With DFT-PBEsol, we obtain for caesium dihydrogen phosphate (CsH2PO4) [P2_1/m, No. 11] (-4.5% uniaxial deformation along [001]) a calculated smallest valence-to-conduction band gap at the same k-point of 5.481 eV.

Calculations on InGaAlN3 (indium gallium aluminum nitride) [Cmc2_1, No. 36] with DFT-PBEsol yield a lattice parameter a of 3.257 Å, a lattice parameter b of 17.07 Å, a c-axis length of 5.308 Å, a crystallographic density Dx of 5.707 g/cm³, an average nearest-neighbor distance of 1.936 Å and a shortest center-to-vertex distance in the In coordination polyhedron of 2.111 Å.

With RPBE, we obtain for Al2AsP [R3m, No. 160] a conduction-band effective mass of 0.34 m₀.

Calculations on SSeW [P3m1, No. 156] with rev-vdW-DF2 yield an atomic volume of 19.2 Å³/atom.

Calculations on CsCl-type caesium iodide [Pm-3m, No. 221] with PBEsol+SOC yield a conduction-band effective mass of 0.28 m₀. Experimentally, CsI (Pm-3m) has an electron mass of 0.42 m_e (CsCl type, band mass, not polaron mass).

Calculations on plumbous bromide (PbBr2) [Cmce, No. 64] ((001) in-plane biaxial strain of +2%) with PBE0@PBE yield a calculated band gap Eg of 3.97 eV. As measured, unstrained PbBr2 (Pnma) has an optical gap of 3.93 eV (8 K, two-photon excitation spectroscopy).

With r2SCAN+rVV10, we obtain for cubic perovskite lead metastannate an atomic volume of 13.4 Å³/atom. As measured, PbSnO3 (Fd-3m) has a volume of 15.39 Å³/atom (diffraction).

Calculations on MoAg [P-6m2] (on the lattice of CoAg) with TPSS yield a D(E) averaged from about 0.2 eV below to about 0.2 eV above EF of 0.654 states/eV per atom and a mean carrier speed at the Fermi energy of 6.330 10⁵ m/s.

Calculations on SrAl2PbO6 (strontium aluminum lead oxide) [P4/mmm, No. 123] (P = 2 GPa) with DFT-PBE yield a D(E) averaged from about 0.2 eV below to about 0.2 eV above EF of 0.612 states/eV per atom.

Calculations on SrCaPb2O6 (strontium calcium lead oxide) [P4/mmm, No. 123] with PW91 yield an atomic volume of 16.0 Å³/atom.

With PET-MAD-S 1.6+D3(BJ) (machine-learned potential), we obtain for elemental selenium (Se) [P3_121, No. 152] (remark: doubtful: it relaxed to a cell whose proportions differ from the given one's by over 8%) a Hill shear modulus of 8.03 GPa, a Young's modulus (Voigt–Reuss–Hill average) of 19.90 GPa, a C11 of 14.71 GPa, a C12 of 4.56 GPa, a C13 of 8.79 GPa and a C33 of 68.34 GPa. In the lab, Se (P3121) shows a shear modulus of 9.2 GPa (trigonal, isotropic value for single-crystal data), a Young's modulus of 23.4 GPa (hexagonal, isotropic average of single-crystal elastic constants, ultrasonics), a C11 of 18.7 GPa (hexagonal, single crystal, 300 K), a C12 of 6.6 GPa (at room temperature, on a single crystal), a C13 of 20.2 GPa (single crystal) and a C33 of 76.1 GPa (trigonal, single crystal, 298 K).

Calculations on IrPdSi2 (iridium palladium silicide) [Pmn2_1, No. 31] with MACE-MPA-0 (machine-learned potential) yield an atomic volume of 14.7 Å³/atom.

With PET-MAD-S 1.6 (machine-learned potential), we obtain for GaAlAsSb [P3m1] (+2.4% uniaxial strain along [1-100]) a lowest ω_opt(Γ) (< 0 if imaginary) of 55.56 cm-1.

With DFT-PBE, we obtain for Tb3Al [Pm-3m] a net magnetic moment μ of 4.46 μB/atom.

With r2SCAN+SOC, we obtain for the Ag-Cu-Sn compound AgCuSn [I4mm, No. 107] a D(E) averaged from about 0.2 eV below to about 0.2 eV above EF of 0.285 states/eV per atom and a mean carrier speed at the Fermi energy of 10.66 10⁵ m/s.

With PET-OMAD-S (machine-learned potential), we obtain for the Ta-W compound TaW3 [Pm-3n, No. 223] ((110) in-plane biaxial strain of +2%) an energy relative to the unstrained structure of 16.42 meV atom⁻¹ and a direction-averaged in-plane stress σip (positive for tension) of 7.774 GPa.

Calculations on Cd5S7SeZn3 [P3m1, No. 156] with DFT-PBE yield an atomic volume of 24.3 Å³/atom.

With DFT-PBEsol, we obtain for the Mg-Ag compound MgAg3 [P6_3/mmc, No. 194] (fixed MgCd3 cell) a lowest ω_opt(Γ) (< 0 if imaginary) of 59.29 cm-1.

Calculations on AsIn2P [P-4m2, No. 115] with DFT (r2SCAN) yield an atomic volume of 27.1 Å³/atom.

With HSE06@PBE, we obtain for GeIn2O7Si [Cm, No. 8] (+6.75% shear deformation between [001] and [010]) a calculated smallest valence-to-conduction band gap at the same k-point of 4.257 eV.

Calculations on the Ti-Co-Al compound TiCo3Al2 [P-3m1, No. 164] with DFT-PBEsol yield a crystallographic density Dx of 6.593 g/cm³, an average nearest-neighbor distance of 2.470 Å, a lattice parameter a of 4.038 Å, a c-axis length of 4.969 Å and an average Co-site bond length (first coordination sphere) of 2.604 Å.

With PET-OMat-S (machine-learned potential), we obtain for Mg3ZnSe4 (magnesium zinc selenide) [P-43m, No. 215] (fixed ZnCd3Se4 cell) a B0 of 33 GPa.

Calculations on MgZnO2 (magnesium zinc oxide) [P4/mmm, No. 123] (+2% uniaxial deformation along [100]) with DFT (LDA) yield an energy relative to the unstrained structure of 2.911 meV atom⁻¹ and a tension-positive uniaxial stress of 5.201 GPa.

Calculations on the Fe-Ga-Al compound Fe2Ga3Al3 [P2/m, No. 10] ((001) in-plane biaxial strain of +1%) with PET-OMat-S (machine-learned potential) yield an atomic volume of 16.1 Å³/atom.

With LAK, we obtain for Ta2Nb3N5 (tantalum niobium nitride) [R-3m, No. 166] (P = 20 GPa) a D(E) averaged from about 0.2 eV below to about 0.2 eV above EF of 0.414 states/eV per atom.

With GFN1-xTB (tight binding), we obtain for As2Ga3P [P6_3mc, No. 186] an energy difference ΔE with respect to the P3m1 arrangement having 33% dissimilar-atom pairs of 0.557 meV atom⁻¹.

With PBE+U, we obtain for Tl2Mn4O9 [C2/m] a largest local magnetic moment (spin contribution) of 3.540 Bohr magnetons.

Calculations on YbMn2Sb2 (ytterbium manganese antimonide) [P-3m1, No. 164] ((0001) in-plane biaxial strain of -3%) with SevenNet-l3i5 (machine-learned potential) yield an energy relative to the unstrained structure of 5.052 meV atom⁻¹ and a direction-averaged in-plane stress σip (positive for tension) of -1.000 GPa.

Calculations on PbO [P63mc] with rev-vdW-DF2 yield a calculated band gap Eg of 1.76 eV. In the lab, PbO (phase not stated) shows a band gap of 2.8 eV.

With PET-OMat-S (machine-learned potential), we obtain for Cr4GaAlC2 (chromium gallium aluminum carbide) [P-6m2, No. 187] an atomic volume of 11.1 Å³/atom.

Calculations on TlBiSe2 [R-3m] with DFT (r2SCAN) yield a lattice parameter a of 4.277 Å, a c-axis length of 22.82 Å, a crystallographic density Dx of 7.871 g/cm³ and an average nearest-neighbor distance of 3.046 Å. As measured, it has a = 4.24, c = 22.33 Å (rhombohedral, hexagonal axes).

Calculations on LuNi9Hg2 [P4/mbm] with DFT-PBE yield a net magnetic moment μ of 0.27 μB/atom.